Simulation summary

## HfSnSe4, sheet
HSEsol results
remark: doubtful: the gap is so narrow that the bands may be crossed or inverted
calculated min. direct gap: 0.902 eV

## GeSi2N4 (Cc, #9)
GFN1-xTB (tight binding) results
remark: doubtful
directional harmonic mean hole mass ⟨1/mh*⟩⁻¹: 2.821 m_0

## Heusler LuCu2In (Fm-3m, #225), at 5 GPa
GGA-PBE results
remark: without LO-TO splitting
highest Γ-point phonon frequency: 169 cm⁻¹

## Pt4GeSi (C2/m, #12)
MACE-MPA-0 (machine-learned potential) results
remark: doubtful
volume: 16 Å3/atom

## LiAuCu (Imma)
LDA results
remark: doubtful: it includes the strain energy of another functional's geometry
ΔHf: -0.2 eV atom⁻¹

## monoclinic lanthanum cobalt manganite
PBE+U results
ΔHf: -2.9 eV atom⁻¹

## NbW3S8 (Pmm2, #25), +1.2% biaxial strain in the (010) plane
r²SCAN+D3(BJ) results
density of states within about 0.4 eV of the Fermi energy: 0.208 states/eV per atom
E_strained − E_unstrained: 4.649 meV atom⁻¹
mean in-plane normal stress in the tension-positive convention: 3.368 GPa

## Li2SnWO6 (P4/m, #83)
PET-OMAD-S (machine-learned potential) results
stiffness matrix element C44: 58.63 GPa

## GaAlAs2 (P3m1)
PBE+D3(BJ) results
lowest zone-center optical phonon frequency (negative if imaginary): 61.39 cm⁻¹

## V3B4 (Immm), -1% biaxial strain in the (010) plane
GGA-PBEsol results
volume: 8 Å3/atom
measured: unstrained V3B4 (Immm): volume = 8.52 Å³/atom (diffraction)

## Ga4Te3S (P3m1, #156), -3% biaxial strain in the (0001) plane, other dimensions held
GW (G₀W₀@PBE) results
calculated band-gap energy: 0.9 eV

## Ga4Al4N7P (Cm, #8), -2.4% biaxial strain in the (010) plane
MACE-MPA-0+D3(BJ) (machine-learned potential) results
E_strained − E_unstrained: 12.96 meV atom⁻¹
mean in-plane normal stress in the tension-positive convention: -7.224 GPa

## Cr2Nb4Si5 (Ibam, #72)
GGA-PBE results
maximum local spin moment: 0.310 μ_B

## VW3Ge4Si4 (Imm2, #44), at 5 GPa
SevenNet-0 (machine-learned potential) results
volume: 14 Å3/atom

## Mn2ZrTiO6 (R3, #146), +1.2% biaxial strain in the (0001) plane
HSE results
remark: not the ground state
magnetic moment per atom: 1.0 μB per atom

## Ga4Se3S (R3m, #160), +1.6% biaxial strain in the (0001) plane
BLYP+D3(BJ) results
E_strained − E_unstrained: 4.375 meV atom⁻¹
mean in-plane normal stress in the tension-positive convention: 1.673 GPa